First-principles data

Calculations on PbMoS4 (Cmmm) with MACE-MPA-0 (machine-learned potential) yield a lowest optical phonon at the zone centre (negative if imaginary) of -120.6 cm⁻¹. Calculations on Hf2CN (P4/mmm) (-2.4% biaxial strain in the (001) plane) with PBEsol yield a lattice constant a of 3.140 Å, a lattice constant c of 4.588 Å, a density of 14.06 g/cm³, a mean distance to the nearest neighbour of 2.220 Å, a shortest distance from N to its first shell of neighbours of 2.220 Å and a longest distance from N to its first shell of neighbours of 2.294 Å. Calculations on CdSbS2Br (C2/m) (+3% uniaxial strain parallel to [100]) with r2SCAN yield a lowest optical phonon at the zone centre (negative if imaginary) of 32.61 cm⁻¹, a mean electronic relative permittivity of 7.109 and a long-wavelength refractive index (mean over directions) of 2.666. With r2SCAN, we obtain for CaZrO3 (P4mm) a mean electron mass of 0.68 electron masses. With r2SCAN, we obtain for Pt4GeSi (Pmc21) (remark: doubtful: it includes the strain energy of another functional's geometry) an energy of formation of -0.50 eV per atom. Calculations on La2OSe2 (P21/c) ((001) in-plane biaxial strain of +0.8%) with PBEsol yield a longest distance from La to its first shell of neighbours of 2.446 Å and a strain normal to the (001) plane of -0.651 %. Calculations on BaMg2Sb2 (P-3m1) with PBE yield a density of 4.316 g/cm³, a mean distance to the nearest neighbour of 3.046 Å, a lattice constant a of 4.819 Å, a lattice constant c of 8.215 Å and a mean distance from the Ba site to its 6 nearest neighbours of 3.549 Å. In the lab, it shows a density of 4.47 g/cm³ (Al2CaSi2 type, X-ray density) and a = 4.77, c = 8.1 Å (diffraction). With PBE, we obtain for Sc2InN3 (Immm) (-2% uniaxial strain along [010]) a mean electron mass of 0.42 electron masses. With PBEsol, we obtain for Ta2VO6 (P42/mnm) (ferromagnetic order) an energy of formation of -2.72 eV per atom. Calculations on PbSi4C5 (R3m) ((0001) in-plane biaxial strain of -1.2%) with PET-OMat-S (machine-learned potential) (remark: without LO-TO splitting) yield a top optical phonon of 908 cm⁻¹. With PBEsol, we obtain for TiNi15Al4 (P4/mmm) ((110) in-plane biaxial strain of -0.75%) an energy relative to the unstrained cell of 1.582 meV/atom and a mean in-plane stress, positive in tension of -3.014 GPa. Calculations on boron nitride (P63/mmc) ((0001) in-plane biaxial strain of +1%) with rVV10 yield a volume of 9.4 Å³ per atom. In experiments on unstrained BN (P63/mmc), the volume is 9.04 Å³/atom (diffraction). Calculations on MgZn3O4 (P3m1) (-1% biaxial strain in the (0001) plane) with LDA yield a volume of 11.5 Å³ per atom. Calculations on an ultrathin sheet of SnSiS2Se2 (-1.2% in-plane biaxial strain) with HSE06@PBE yield a theoretical smallest direct gap of 1.429 eV. With PBEsol, we obtain for AsTe (Fm-3m) (+1.6% uniaxial strain parallel to [111]) a theoretical band gap of 0.00 eV. Calculations on In4Al2As5Sb (Cm) ((100) in-plane biaxial strain of +1%) with r2SCAN yield a volume of 27.9 Å³ per atom. Calculations on CrNbC2 (R-3m) with PBE yield a net moment of 0.42 μB per atom. Calculations on BiRuFe2O6 (R3) (at 2.5 GPa) with PBEsol (remark: not the ground state) yield a volume of 10.7 Å³ per atom. Calculations on galena (PbS) (Fm-3m) with MACE-MPA-0 (machine-learned potential) yield a volume of 27.3 Å³ per atom. Experimentally, it has a volume of 26.06 Å³/atom (250 K, diffraction). With r2SCAN, we obtain for SbMnO3 (P63/mmc) a net moment of 0.80 μB per atom. Calculations on SnWTe8 (P422) with PBEsol yield an energy of formation of 0.05 eV per atom. Calculations on CsLuS2 (R-3m) with PBEsol yield a density of 5.760 g/cm³, a mean distance to the nearest neighbour of 2.873 Å, a lattice constant a of 3.956 Å, a lattice constant c of 23.74 Å and a mean distance from the Cs site to its 6 nearest neighbours of 3.404 Å. In the lab, it shows a = 3.98, c = 23.91 Å. With SevenNet-0 (machine-learned potential), we obtain for LaBiGa2O6 (P-3m1) a bulk modulus of 144 GPa. Calculations on TiSi2O6 (C2) ((001) in-plane biaxial strain of -1.5%) with MACE-MPA-0+D3(BJ) (machine-learned potential) yield a volume of 14.1 Å³ per atom.